Crystal, Symmetry, Case, expt., Method, Remark, Result
monoclinic LaBiO4, C2/c, -, -, Boltzmann equation in r2SCAN, -, wave-like tunneling fraction of the lattice thermal conductivity at 300 K from the Boltzmann transport equation with r2SCAN 7.08 %; anisotropy factor κ_lat(max)/κ_lat(min) at T = 300 K from the BTE with the r2SCAN meta-GGA 1.46; 300 K lattice thermal conductivity (LTC) in the lowest-κ direction from r2SCAN Boltzmann transport calculations 3.71 W/(m·K); mean fractional phonon linewidth at T = 300 K from r²SCAN Boltzmann transport calculations 2.42 %; orientationally averaged κ_lat at 300 K from r2SCAN 4.36 W/(m·K)
monoclinic Gd2GeO5, P2_1/c, -, -, Boltzmann equation in r2SCAN, without scattering by spins, anisotropy factor κ_lat(max)/κ_lat(min) at T = 300 K from the BTE with the r2SCAN meta-GGA 1.74; 300 K lattice thermal conductivity (LTC) in the lowest-κ direction from r2SCAN Boltzmann transport calculations 1.46 W/(m·K); orientationally averaged κ_lat at 300 K from r2SCAN 2.14 W/(m·K)
orthorhombic (CH3NH3)2CdI4, Cmce, -, -, the Bethe-Salpeter equation (on r2SCAN's bands), -, Bethe-Salpeter binding energy E_b of the first singlet exciton 0.645 eV; splitting between the lowest singlet and the lowest bright exciton 142 meV; offset above S_1 of the lowest singlet exciton that is not optically dark 142 meV; total oscillator strength of the lowest bright exciton 0.35 per nm³; first bright exciton's oscillator strength in its most strongly absorbed polarisation 1.06 per nm³; E(S_1) − E(T_1) 221.4 meV
MgCdBe2Se4, I-42m, -, -, r2SCAN+rVV10, -, calculated electronic band gap 2.77 eV
rhombohedral CdGa4Sb4Se, R3m, "wavelength: 940, thickness: 600, diameter: 5, bias: 1.2, gap: HSE06, bands: hse06, hole mobility: 45", -, AMSET (on HSE06's bands), with an input set by hand, electron mobility (μ_e) in the PD 7299.1 cm²/Vs
orthorhombic Ca2Pt2Ag, Immm, -, -, r2SCAN, -, enthalpy of formation -0.82 eV per atom
cubic Fe5Co24, I-43m, -, -, r2SCAN, -, highest magnetic moment on any atom 3.14 μ_B; saturation magnetisation μ_0M_s 2.11 T; absolute DOS spin polarization at E_F 73 %; ferromagnetic stabilization energy relative to the lowest competing magnetic order 41 meV per magnetic atom
In2SbAs, P-4m2, -, -, HSEsol, -, net magnetic moment μ 0.00 μB/atom
monoclinic AgCd2AlSe2S2, Cm, -, -, r2SCAN+rVV10, -, "BTE-calculated LTC along the a axis at 300 K using r2SCAN 0.66 W/(m·K); b-axis κ_l at T = 300 K obtained by solving the BTE with the r²SCAN functional 1.31 W/(m·K); lattice thermal conductivity κ_L in the c direction at 300 K from the phonon BTE with the r2SCAN functional 0.81 W/(m·K); mean free path above which phonons carry half of the heat at 300 K (Boltzmann transport, r²SCAN) 6.6 nm; lattice contribution to the thermal conductivity at 300 K (directional average, single isotope per element, r2SCAN + BTE) 0.93 W/(m·K); relative weight of four-phonon processes in the scattering of heat-conducting phonons at 300 K (r2SCAN Boltzmann transport) 30.3 %"
chalcopyrite CuGaSe2, I-42d, -, -, r2SCAN, -, "BTE-calculated LTC along the a axis at 300 K using r2SCAN 8.09 W/(m·K); b-axis κ_l at T = 300 K obtained by solving the BTE with the r²SCAN functional 8.09 W/(m·K); lattice thermal conductivity κ_L in the c direction at 300 K from the phonon BTE with the r2SCAN functional 8.73 W/(m·K); mean free path above which phonons carry half of the heat at 300 K (Boltzmann transport, r²SCAN) 296.5 nm; lattice contribution to the thermal conductivity at 300 K (directional average, single isotope per element, r2SCAN + BTE) 8.37 W/(m·K); four-phonon contribution to the total scattering rate of heat-carrying phonons at 300 K (r2SCAN) 15.4 %"
Cr3Si-type Nb3Sb, -, -, density = 9.126 g/cm³ (β-W), r2SCAN, -, D_calc 9.03 g cm⁻³; formation energy ΔE_cp relative to the most competing phases -140 meV per atom; cohesion energy 5.82 eV per atom; DOS(E_F) 0.33 per eV per atom
triclinic Sc4Hf3O12, P-1, -, -, Boltzmann equation in r2SCAN, -, wave-like tunneling fraction of the lattice thermal conductivity at 300 K from the Boltzmann transport equation with r2SCAN 26.53 %; anisotropy factor κ_lat(max)/κ_lat(min) at T = 300 K from the BTE with the r2SCAN meta-GGA 1.36; 300 K lattice thermal conductivity (LTC) in the lowest-κ direction from r2SCAN Boltzmann transport calculations 2.46 W/(m·K); mean fractional phonon linewidth at T = 300 K from r²SCAN Boltzmann transport calculations 3.23 %; orientationally averaged κ_lat at 300 K from r2SCAN 2.87 W/(m·K)
tetragonal CuHg2BS4, I-42m, -, -, r2SCANh, without LO-TO splitting, highest-frequency Γ mode without LO–TO splitting 580 cm-1
orthorhombic Zr3RhN, Cmcm, -, -, r2SCAN, -, enthalpy of formation -1.20 eV per atom
Pr2NdSi4, Immm, -, -, rev-vdW-DF2, 4f moments left out, net magnetic moment μ 0.00 μB/atom
NiSbS, P213, -, volume = 17.41 Å³/atom (diffraction), r2SCAN, -, mean atomic volume 17.4 Å3/atom